Simulation summary

gallium tantalum oxide GaTaO4 (C2/m) | GGA-PBEsol | formation energy from the elements -2.50 eV atom⁻¹
rubidium potassium scandium chloride RbK2ScCl6 (R-3), +1% uniaxial deformation along [11-20] | GGA-PBEsol | V/N 31.4 Å³ per atom
Au-Ag compound Au2Ag3 (R-3m) | HSE06 hybrid DFT | computed E_gap 0.00 eV
W-Pt compound WPt2 (I4/mmm) | rev-vdW-DF2 | formation energy from the elements -0.23 eV atom⁻¹
silver nickel vanadium sulfide AgNi2VS4 (P-42m) | OFR2 | N(E) within ~0.2 eV of EF 0.646 states/eV per atom | spin polarisation near the Fermi level -79.70 % | maximum spin magnetic moment on a single atom 0.637 μB
lanthanum platinum iridium phosphide LaPtIrP2 (I-4m2) | vdW-DF2 | N(E) within ~0.2 eV of EF 1.012 states/eV per atom
ZrTeS4 (P2/m) | rev-vdW-DF2 (remark: doubtful) | average electron effective mass 0.47 m₀
AuBSe2 (I-42d) | WC | directionally averaged hole effective mass (harmonic mean) 0.566 m₀
Sc2SnS4 (R-3m) | rVV10 | frequency of the lowest Γ-point optical mode (negative values denote imaginary frequencies) 11.91 cm^-1
B3 CaTe | AFQMC | V/N 44.2 Å³ per atom [measured: CaTe (Fm-3m): volume 31.93 Å³/atom (diffraction)]
BaSrBiSbO6 (R3) | HSE06 hybrid DFT | computed E_gap 3.15 eV
V-Al compound V7Al (Cmmm) | N12 | computed E_gap 0.00 eV
Sr2AlAsO6 (Fm-3m) | r2SCAN meta-GGA (remark: without LO-TO splitting) | highest Γ-point phonon frequency 800 cm^-1
In4Al4SbAs7 (R3m) | HSE06 hybrid DFT (remark: doubtful: the gap is so narrow that the bands may be inverted) | average electron effective mass 0.07 m₀
In2PAs (Pmn21) | MS-B86bl | formation energy from the elements -0.22 eV atom⁻¹
palladium zinc selenide Pd5ZnSe (P4/mmm) | PET-OMat-S (machine-learned potential) (remark: without LO-TO splitting) | highest Γ-point phonon frequency 210 cm^-1
Ti-Ga compound TiGa (Cmcm) | WC | N(E) within ~0.2 eV of EF 0.754 states/eV per atom | Fermi velocity averaged over the Fermi surface 3.739 10⁵ m/s
2H-WS2 (P63/mmc) | HSE06+D3(BJ) | computed E_gap 1.56 eV [measured: band gap 1.4 eV (layered van der Waals crystal, 300 K, ionic liquid-gated ambipolar transistor transfer curves)]
zinc-blende BeS (F-43m) | PBEsol on HSE06 bands+SOC (remark: doubtful) | directionally averaged electron mobility at room temperature 561.8 cm2/V·s
ε-Ti2N (P42/mnm), -1% biaxial strain in the (110) plane | GGA-PBEsol | a 4.890 Å | cell length c 2.973 Å | ρ 5.127 g/cm^3 | average nearest-neighbor distance 2.043 Å | shortest Ti nearest-neighbour distance 2.038 Å | longest Ti bond length in the first coordination shell 2.066 Å [measured: unstrained Ti2N (P42/mnm): density 4.913 g/cm³ (X-ray density); unstrained Ti2N (anti-rutile type, P42/mnm): a = 4.943, c = 3.036 Å (298 K)]
Ir-Cu compound IrCu2 (P-62m) | MACE-MPA-0 (machine-learned potential) (remark: without LO-TO splitting) | highest Γ-point phonon frequency 209 cm^-1
potassium tantalum sulfide K3TaS4 (I-43m) | r2SCAN meta-GGA | static relative permittivity 9.3
V-Cu compound V3Cu (Cmmm) | DFT-LDA | frequency of the lowest Γ-point optical mode (negative values denote imaginary frequencies) 95.43 cm^-1
LaZr2CoIr (Cmcm) | BEEF-vdW | formation energy from the elements -0.48 eV atom⁻¹
Zr3Ti3Ga2P (P-62m) | GGA-PBEsol (remark: without LO-TO splitting) | highest Γ-point phonon frequency 409 cm^-1
BaHfBi2O8 (C2/m) | GGA-PBEsol | average electron effective mass 0.26 m₀
lanthanum tantalum silicide LaTaSi3 (P63/mmc) | r2SCAN meta-GGA | a 6.210 Å | cell length c 5.804 Å | ρ 6.923 g/cm^3 | average nearest-neighbor distance 2.600 Å
Ba-Pt-Ga compound BaPt3Ga2 (P6/mmm) | OFR2 | formation energy from the elements -0.86 eV atom⁻¹
yttrium scandium gallium nitride YScGa2N4 (P4/mmm) | PET-OMat-S (machine-learned potential) (remark: without LO-TO splitting) | highest Γ-point phonon frequency 592 cm^-1
Sr4Ti3O10 (I4/mmm) | rigid-ion Morse (force field) | V/N 12.8 Å³ per atom
beta-cristobalite SiO2 (I-42d), +1% uniaxial deformation along [100] | r2SCAN meta-GGA | strain energy 0.049 meV/atom | σ (uniaxial, tension positive) 0.624 GPa
gallium phosphide GaP | DFT-LDA | formation energy from the elements -0.41 eV atom⁻¹ [measured: formation enthalpy -102.5 kJ/mol (zincblende, 300 K)]